Calculated properties

orthorhombic Hf2TiNb2N5 (Immm) | MACE-MPA-0 (machine-learned potential) (remark: without LO-TO splitting) | ω_max(Γ) 577 1/cm
zinc-blende GaP (F-43m) | DFT-PBE | computed bandgap energy 1.6 eV; vs measured: band gap 2.25 eV (zincblende, 300 K)
tetragonal Ge3Sn (P-4m2), -1.2% uniaxial strain along [110] | DFT-PBE | unit-cell parameter a 4.213 Å | c 6.029 Å | crystal density 5.223 g/cm^3 | mean nearest-neighbour distance 2.562 Å | minimum first-shell distance around Ge 2.532 Å | longest center-to-vertex distance in the Ge coordination polyhedron 2.651 Å
BaCaVO4 (I4mm), on the lattice of SrCaVO4 | DFT-PBE | total magnetic moment per atom 0.1 μB/atom
trigonal CdZn3S4 (P3m1) | PET-OMAD-S (machine-learned potential) | mean atomic volume 21 A^3/atom
FeAs (P63/mmc), started as P63/mmc | MS2 | density of states within about 0.2 eV of the Fermi energy 0.678 states/eV per atom | average vF 4.077 10⁵ m/s | spin polarisation near the Fermi level -7.78 % | maximum local spin moment 0.712 μB; vs measured: FeAs (MnP type, Pnma): ordered moment 0.5 μB (for Fe, double-helical spin order)
monoclinic YScIn2N4 (Cm), +3% shear strain between [001] and [010] | DFT (r2SCAN) | mean nearest-neighbour distance 2.283 Å | minimum first-shell distance around In 2.286 Å | longest center-to-vertex distance in the In coordination polyhedron 2.408 Å
orthorhombic tantalum(V) oxide (Cmmm) | HSE06@PBE | computed bandgap energy 3.9 eV; vs measured: Ta2O5 (orthorhombic): band gap 4.1 eV
tetragonal InAlP2 (P-4m2) | GW (G0W0 from PBE) | computed bandgap energy 2.2 eV; vs measured: In0.5Al0.5P (zincblende random alloy, F-43m): smallest direct gap 2.6 eV (film, low-temperature optical absorption)
orthorhombic Ta3Nb2N5 (Amm2), +1% biaxial strain in the (001) plane | DFT (r2SCAN) | unit-cell parameter a 2.910 Å | lattice parameter b 2.972 Å | c 25.36 Å | crystal density 12.09 g/cm^3 | mean nearest-neighbour distance 2.228 Å | minimum first-shell distance around Nb 2.251 Å
monoclinic thorium titanate (C2/c), +1% uniaxial strain along [010], other dimensions held | DFT-PBEsol | conduction-band effective mass 2.88 m₀
LaBiAl2O6 (R32), +3% biaxial strain in the (0001) plane | DFT-PBEsol | computed bandgap energy 2.5 eV
MgMn6Sn6 (P6/mmm) | DFT-PBEsol | density of states within about 0.4 eV of the Fermi energy 0.606 states/eV per atom | spin polarisation near the Fermi level -29.88 % | maximum local spin moment 2.291 μB; vs measured: ordered moment 2.32 μB (powder, for Mn, 2 K, neutron diffraction)
tetragonal SnCuO2 (P4mm) | DFT (LDA) (remark: doubtful: it includes the strain energy of another functional's geometry) | heat of formation -1.1 eV atom⁻¹
L10 FeNi (P4/mmm), at 10 GPa | DFT-PBEsol | unit-cell parameter a 2.434 Å | c 3.483 Å | crystal density 9.216 g/cm^3 | mean nearest-neighbour distance 2.434 Å | average Ni-site bond length (12 nearest neighbors) 2.444 Å; vs measured: FeNi (P4/mmm) at ambient pressure: a = 2.533, c = 3.582 Å (diffraction); FeNi (tetrataenite, P4/mmm) at ambient pressure: density 8.28 g/cm³
tetragonal Y2PtZn (P4/mmm), +1% biaxial strain in the (001) plane, other dimensions held | DFT (r2SCAN) | density of states within about 0.2 eV of the Fermi energy 0.534 states/eV per atom | average vF 5.234 10⁵ m/s | strain energy 2.616 meV per atom | mean in-plane stress (negative in compression) 2.034 GPa
trigonal TiPdTe4 (P-3m1), on the lattice of HfPdTe4 | rev-vdW-DF2 | density of states within about 0.2 eV of the Fermi energy 0.533 states/eV per atom | intraband plasma frequency ωp (isotropic average) 2.350 eV | Drude plasma frequency for light polarized in the basal plane 2.597 eV | c-axis unscreened plasma energy 1.755 eV | orientationally averaged ρλ figure of merit 34.17 10⁻¹⁶ Ω m² | resistivity–mean free path product in the basal plane 27.74 10⁻¹⁶ Ω m²
orthorhombic MgZnO2 (Pmn21), +2% uniaxial strain along [010] | DFT-PBE | conduction-band effective mass 0.28 m₀
rhombohedral MgCdSnGeO6 (R3) | PW91 | computed lowest direct bandgap 1.746 eV
orthorhombic Cd3MnS4 (Pmm2) | MACE-MPA-0 (machine-learned potential) | mean atomic volume 25 A^3/atom
ZrSi2O6 (C222), at 6 GPa | DFT (r2SCAN) | mean atomic volume 16 A^3/atom
monoclinic W3MoS2Te6 (Pm), -3.6% uniaxial strain along [100] | LAK | computed bandgap energy 0.0 eV
hexagonal TaMo2B6 (P6/mmm) | PET-OMAD-S (machine-learned potential) | K0 272 GPa
orthorhombic CaCo2B2 (Fddd) | DFT-PBE | maximum local spin moment 0.000 μB
orthorhombic In2TeP (Ama2) | WC | density of states within about 0.4 eV of the Fermi energy 0.314 states/eV per atom
orthorhombic InAl2PAs2 (Imm2) | SCAN | computed bandgap energy 1.6 eV
monoclinic Ge6S5Se (P2/m) | DFT (r2SCAN) | average Ge-site bond length (6 nearest neighbors) 2.715 Å
MnPSe3 (C2/m) | hybrid DFT (HSE06) | computed lowest direct bandgap 2.120 eV | maximum local spin moment 4.440 μB; vs measured: MnPSe3 (R-3): optical gap 2.5 eV, ordered moment 4.67 μB (for Mn, give or take 0.15, at 15 K, by neutron total scattering, on a powder)
V2WMoS8 (P-6m2), -2% biaxial strain in the (0001) plane | PBE+D3(BJ) | mean atomic volume 16 A^3/atom
NiPtS2 (P-3m1) | DFT-PBEsol | density of states within about 0.2 eV of the Fermi energy 0.558 states/eV per atom | average vF 3.459 10⁵ m/s
FeZnPBr (R3m) | rev-vdW-DF2 (remark: not the ground state) | density of states within about 0.2 eV of the Fermi energy 0.939 states/eV per atom | average vF 2.132 10⁵ m/s | spin polarisation near the Fermi level -58.01 % | maximum local spin moment 2.541 μB
tetragonal BaCoSnTe4 (I-4) | MS2 | total magnetic moment per atom 0.4 μB/atom